Computed values

Q: What does DFT-r2SCAN give for a dilute Br impurity in Zr₂TaC₃ (I4/mmm, no. 139)?
A: The ΔH_sol(Br on C site) is 1.88 eV, the enthalpy of solution of Br substituting for C at the solubility limit is 3.95 eV and the Br_C defect relaxation volume ΔV_rel is 16.1 Å³.

Q: What does DFT-r2SCAN give for Zr₆RuO (P1̄, no. 2)?
A: The modulus of rigidity (G) is 65 GPa and the elastic modulus (E) is 168 GPa.

Task: estimate the r2SCAN+rVV10 result for thortveitite-type Cd₂As₂O₇.
Answer: E_f -1.4 eV per atom

Q: What does DFT-r2SCAN give for Hf₁₅PdC₈N₈ (P1, no. 1)?
A: The modulus of rigidity (G) is 172 GPa and the elastic modulus (E) is 420 GPa.

Q: What does DFT-r2SCAN give for ScPdSn (P-62c)?
A: The density is 7.69 g/cm³, the energy above the convex hull of competing phases is -37 meV per atom, the E_coh per atom is 4.66 eV per atom and the total density of states (TDOS) at E_F is 0.33 per eV per atom.

Task: estimate the DFT-PBEsol result for ZrN (P6₃/mmc, no. 194).
Answer: mean atomic volume 12 Å3/atom
Experimentally, ZrN (Fm-3m) has a volume of 11.99 Å³/atom (diffraction).

Task: estimate the r2SCAN+rVV10 result for Na₂AgSb (Cmcm, no. 63).
Answer: lowest formation energy of an A_B + B_A antisite defect pair 1.01 eV

Q: What does DFT-r2SCAN give for a (111)-oriented In₄SiS₄ surface (Pa3̄, no. 205)?
A: The workfunction is 5.5 eV.

Q: What does DFT-r2SCAN give for SrCaTi2O6 (Cmcm)?
A: The calculated direct band gap is 2.50 eV.

Q: What does r2SCAN+rVV10 give for ZnIn₂SeS₃ (P2/m, no. 10)?
A: The density is 4.70 g/cm³, the energy above the convex hull of competing phases is 13 meV per atom and the E_coh per atom is 3.50 eV per atom.

Task: estimate the r2SCAN+rVV10 result for SrAg₂BiSb (P4/nmm, no. 129).
Answer: mean atomic volume 27 Å3/atom

Q: What does an optimally tuned hybrid with spin-orbit coupling give for MgAl₂GeN₄ (I4̄2m, no. 121)?
A: The calculated band gap is 5.3 eV.

Q: What does HSE06 with spin-orbit coupling give for ordered Ga₀.₅Al₀.₅Sb (P4̄m2, no. 115)?
A: The difference between the direct and fundamental band gaps (HSE06+SOC) is 0.17 eV and the SOC-induced band gap narrowing (HSE06) is 0.23 eV.

Q: What does r2SCAN+D4 give for HoB (R3̄m, no. 166)?
A: The modulus of rigidity (G) is 43 GPa and the elastic modulus (E) is 110 GPa.

Q: What does DFT-r2SCAN give for orthorhombic Lu₂W₃O₁₂?
A: The electron polaron level depth (E_CBM − ε_pol) is 2.25 eV and the self-trapping energy of the electron polaron is 0.81 eV.

Q: What does DFT-r2SCAN give for a (001)-oriented Nb₅S₂ surface (I4/mmm, no. 139)?
A: The DFT-r2SCAN adsorption energy of atomic hydrogen is 0.43 eV.

Task: estimate the DFT (LDA) result for C54 TiGe₂.
Answer: density 7.09 g/cm³, energy above the convex hull of competing phases -54 meV per atom and total density of states (TDOS) at E_F 0.35 per eV per atom
As measured, it has a density of 6.69 g/cm³ (TiSi2 type, X-ray).

Task: estimate the DFT-r2SCAN result for Y₂FeGe₄ (P2₁, no. 4).
Answer: B_0 85 GPa

Task: estimate the DFT-r2SCAN result for a (001)-oriented RbPt₁₀Ge₄ surface (P4/mmm, no. 123).
Answer: surface formation energy 0.2 J m⁻²

Task: estimate the r2SCAN+rVV10 result for Ni₈Zn (P1̄, no. 2).
Answer: E_f 0.0 eV per atom

Task: estimate the DFT-r2SCAN result for a (011)-oriented La₅RhSb₂ surface (Pnma, no. 62) (remark: on (011), O next to La, H to La and Rh).
Answer: r2SCAN activation energy for dissociation of adsorbed H₂O 0.04 eV and dissociative chemisorption energy of H₂O with fragments on neighbouring sites at the r²SCAN level -2.28 eV

Task: estimate the DFT-r2SCAN result for Ti₃₂Ge₄Si₂₈O (P1, no. 1) (no spin).
Answer: E_f -0.8 eV per atom

Task: estimate the DFT-r2SCAN result for a (123̄2)-oriented MgPt₆Al₈ surface (R3̄, no. 148).
Answer: surface formation energy 1.5 J m⁻²

Q: What does DFT-HSE06 give for Ba₂Ag₂Se₃ (C2/m, no. 12)?
A: The calculated direct band gap is 2.05 eV.

Q: What does DFT (LDA) give for YTa₃N₆ (Pnma, no. 62)?
A: The mean atomic volume is 12 Å3/atom.

Task: estimate the r2SCAN+rVV10 result for PSe (P2₁/c, no. 14).
Answer: B_0 14 GPa

Task: estimate the DFT-HSE06 result for Cd₁₅NiO₁₆ (Im3̄m, no. 229).
Answer: density 8.12 g/cm³ and energy above the convex hull of competing phases 21 meV per atom

Task: estimate the DFT-r2SCAN result for a (0001)-oriented ilmenite-type ZnSiO₃ surface.
Answer: electron affinity E_ea calculated with a semilocal XC functional 1.46 eV and VBM depth below vacuum (semi-local functional) 6.16 eV

Task: estimate the DFT-PBEsol result for a (011̄8)-oriented In₂Ti₅N₃ surface (R3̄m, no. 166).
Answer: surface formation energy 1.8 J m⁻²

Q: What does DFT-r2SCAN give for Sn₄As₃ (R3̄m, no. 166)?
A: The modulus of rigidity (G) is 34 GPa and the elastic modulus (E) is 84 GPa.

Q: What does HSE06 with spin-orbit coupling where it matters, over all directions give for Zn₃ScGaO₆ (R3m, no. 160)?
A: The conduction-band effective mass is 0.36 m_e.

Task: estimate the DFT-r2SCAN result for Fe₃CoAl₄ (P4/mmm, no. 123) (no spin).
Answer: density 6.09 g/cm³, E_coh per atom 4.33 eV per atom and total density of states (TDOS) at E_F 1.113 per eV per atom